YLaCl₆ in No. 174 was studied in GW (G₀W₀@PBEsol), where its calculated band gap equals 6.9 eV.

Pd₂CaSi₂(100) surface in No. 139 (t_film = 8.3 Å) was studied in PBEsol (remark: doubtful), where its density of states within about 0.2 eV of the Fermi level equals 0.597 states/eV per atom.

The point defect Pb_Ga in AlGaNP in No. 156 (+2% biaxial strain in the (0001) plane (indexed on the ordered cell), 1 in 9) was studied in LDA, where its calculated gap between filled and empty levels equals 0.000 eV.

Within optB88-vdW, L21 Co₂CrSi(110) surface (t_film = 7.9 Å) is found to have a net magnetic moment of 0.6 μB/atom.

Within PBEsol, the (10-10) surface of Ga3PAs2 in P63mc (6.8 Å film) is found to have an ionization energy of 5.0 eV.

Within LDA, the point defect Ga_Sn in SnHfS₂Te₂ in No. 156 (doped at 1 in 4, biaxially strained by -0.5% in the (0001) plane) is found to have a density of states within about 0.4 eV of the Fermi level of 0.308 states/eV per atom.

Within PBEsol, α-lithium oxide(111) surface (t_film = 10.7 Å) is found to have an ionization energy of 4.0 eV.

Within PBEsol, the (10-10) surface of wurtzite MgO in P63mc (8.6 Å film) is found to have a surface energy of 1.4 J/m2. When MgO (Fm-3m) is measured, the mean surface energy is 1 J/m² (298 K, in vacuum).

Within PBE, dinickel germanide(112̄0) surface in No. 194 (t_film = 4.0 Å) is found to have a work function of 4.7 eV.

Within LDA, FeB-type TiSi in Pnma is found to have a lattice constant a of 6.407 Å, a lattice constant b of 3.597 Å and a lattice constant c of 4.931 Å. Measurements on it find a = 6.55, b = 3.64, c = 4.99 Å (published cell of synthetic TiSi, on the paper's own axes).

hexagonal gallium phosphide(112̄0) surface (t_film = 9.6 Å) was studied in LDA, where its calculated band gap equals 1.5 eV. In the lab, GaP (P63mc) shows a band gap of 2.19 eV (nanostructure, film, 10 K, photoluminescence excitation).

Within optB86b-vdW, the neutral point defect V_Ge in CaCl2-type germanium dioxide (24-atom simulation cell, -1% equibiaxial strain parallel to (100)) (remark: doubtful: the moment doesn't fit the electron count, so bands are partly filled on this k-mesh) is found to have a calculated widest gap near the Fermi level of 1.968 eV and a calculated gap between filled and empty levels of 0.000 eV. As measured, undoped GeO2 (amorphous) has an optical gap of 5.63 eV.

SnPb₂Se₂Te(010) surface in No. 44 (t_film = 9.3 Å) was studied in PBEsol, where its mean distance to the nearest neighbour equals 2.937 Å, its distance between the film's outermost nuclei equals 6.362 Å and its shortest distance between two atoms equals 2.863 Å.

The (10-10) surface of wurtzite InN in P63mc (6.2 Å film) was studied in RPBE (remark: doubtful: it includes the strain energy of another functional's geometry), where its surface energy equals 1.0 J/m2.

Within r²SCAN, the point defect Bi_Sn in SnGa in No. 119 (1 of 16 replaced) (remark: doubtful: it includes the strain energy of another functional's geometry) is found to have a substitution energy of -0.1 eV.

Within revTPSS, a neutral Ge vacancy (site 3 of 7) in Ge7C in P3m1 (32-atom cell, C-rich) (remark: doubtful: it includes the strain energy of another functional's geometry) is found to have a formation energy of 1.5 eV.

Within PBEsol, hafnium titanate(110) surface in No. 109 (t_film = 9.4 Å) is found to have a surface energy of 1.0 J/m2.

The neutral point defect Bᵢ in Al₉CuAg₂ in No. 123 (24-atom supercell, elemental reference states) was studied in r²SCAN, where its formation energy equals 0.6 eV.

PdNiGe₂ in No. 31 was studied in PBE, where its volume equals 15 Å³/atom.

Within LDA, MnCoAs₂(100) surface in No. 31 (t_film = 5.2 Å) is found to have a density of states within about 0.2 eV of the Fermi level of 0.812 states/eV per atom, a spin polarisation near the Fermi level of -9.78 % and a largest spin moment on one atom of 3.318 μB.

Within revPBE, KBe2BO3F2 in R32 is found to have a calculated widest gap near the Fermi level of 6.564 eV and a calculated gap between filled and empty levels of 6.564 eV. Experimentally, it has an optical gap of 8.43 eV (UV absorption edge).

InAlO₃ in No. 161 was studied in PBEsol+D3, where its formation energy equals -2.4 eV/atom.

Within MACE-MPA-0 (machine-learned potential), C substituting for N in NbZrN2 in P-6m2 (1 in 18) is found to have a substitution energy of 1.5 eV.

The point defect Zr_Ti in NbTiB₂ in No. 38 (1 of 7 replaced) was studied in r2SCAN+D3(BJ), where its density of states within about 0.4 eV of the Fermi level equals 0.375 states/eV per atom.

Within PBE, K₃Cs in No. 123 is found to have a formation energy of 0.0 eV/atom.

Within revPBE, NbIrSi in Pnma is found to have a density of states within about 0.4 eV of the Fermi level of 0.387 states/eV per atom.

Within PBE, AlInCdO₄ in No. 160 is found to have a volume of 13 Å³/atom.

Within r²SCAN, N substituting for O in CsBe2BO3F2 in R32 (1 in 12) is found to have a lattice constant a of 4.477 Å, a lattice constant c of 21.34 Å, a mean distance from the doped site to its nearest neighbour of 1.445 Å and a change in volume per atom of 0.535 %.

Within PBE, a slab cut parallel to the (010) plane of NiPdSi₂ (about 11 Å thick, orientation given in the ordered crystal's axes, with tin in place of the outermost silicon) is found to have a work function of 4.2 eV.

Within LDA, ZnBa₂N₂ in No. 139 is found to have a volume of 21 Å³/atom. When it is measured, the volume is 22.51 Å³/atom (diffraction).

Within rev-vdW-DF2, an isolated sheet of BiSbSeTe₂ in No. 10 (number of layers: 2) is found to have a cleavage energy of 0.3 J/m2.

The neutral point defect Pd_Co in CoPdO₂ delafossite (28-atom supercell, elemental reference states) was studied in PBE (remark: doubtful), where its formation energy equals 2.7 eV.